First-principles data

When TiTe2 (titanium ditelluride) (P63/mmc, #194) is calculated with vdW-DF2, the average volume per atom is 31.6 Å^3/atom. In the lab, TiTe2 (P-3m1) shows a volume of 26.76 Å³/atom (diffraction). When BeZnS2 (P-4m2, #115) (-3% biaxial strain parallel to (001)) is calculated with WC, the average volume per atom is 16.1 Å^3/atom. We ran LDA on half-Heusler TiIrAs (F-43m, #216) (under 2 GPa pressure) and found that its calculated electronic band gap is 0.87 eV. We ran r²SCAN on CsKPdO2 (C2/m, #12) (remark: doubtful) and found that its direction-averaged hole mass m_h (harmonic mean) is 1.763 m_e. We ran r²SCAN on TiTaCu (P4/nmm) and found that its ρ_0 × λ (∥ c) is 19.34 10⁻¹⁶ Ω m². When ordered Rb0.5Li2.5H2At (C222, #21) is calculated with r²SCAN, the lowest optical phonon frequency at Γ (imaginary shown as negative) is -272.1 cm^-1, the mean clamped-ion dielectric constant is 3.970 and the long-wavelength index of refraction (isotropic average) is 1.993. When CaYAu2Ga4 (Amm2, #38) is calculated with rMS-RPBEl (remark: doubtful: it includes the strain energy of another functional's geometry), the formation energy from the elements is -0.69 eV atom⁻¹. We ran HSE06 on ordered Cs0.5Rb0.5Se (Pmc21, #26) and found that its calculated E_g^dir is 2.293 eV. We ran PBEsol on VPt (P4/mmm, #123) (under biaxial strain of +4.5% in the (100) plane, other dimensions fixed) and found that its lowest optical phonon frequency at Γ (imaginary shown as negative) is 127.1 cm^-1. We ran rVV10 on HfWMo2Se8 (C2, #5) and found that its lowest optical phonon frequency at Γ (imaginary shown as negative) is 49.40 cm^-1. When hcp ruthenium ([0001] axis strained uniaxially by -1.5%) is calculated with HSE06, the D(E) averaged from about 0.2 eV below to about 0.2 eV above E_F is 0.611 states/eV per atom, the average electron speed at the Fermi level is 8.303 10⁵ m/s and the uniaxial stress σ (positive in tension) is -10.73 GPa. When BaZn2Sn3 (P6/mmm, #191) is calculated with WC (remark: doubtful: it includes the strain energy of another functional's geometry), the formation energy from the elements is -0.26 eV atom⁻¹.